{"formula": "cubic dirubidium tungstate (Rb2WO4)", "sg": "Fd-3m, cubic", "xc": "PET-OMat-S (machine-learned potential)", "volume [Å³/atom]": 21, "measured": "Rb2WO4 (C2/m): volume 20.38 Å³/atom (diffraction)"}
{"formula": "cubic TaMn2Al intermetallic", "sg": "Fm-3m, cubic", "xc": "PBE", "volume [Å³/atom]": 14}
{"formula": "rhombohedral CdTiN2 (cadmium titanium nitride)", "sg": "R-3m, rhombohedral", "case": "+1.6% biaxial strain in the (0001) plane", "xc": "PET-OMat-S (machine-learned potential)", "volume [Å³/atom]": 12}
{"formula": "cubic PdFe intermetallic", "sg": "Pm-3m, cubic", "xc": "PET-OMat-S (machine-learned potential)", "remark": "not the ground state", "volume [Å³/atom]": 14}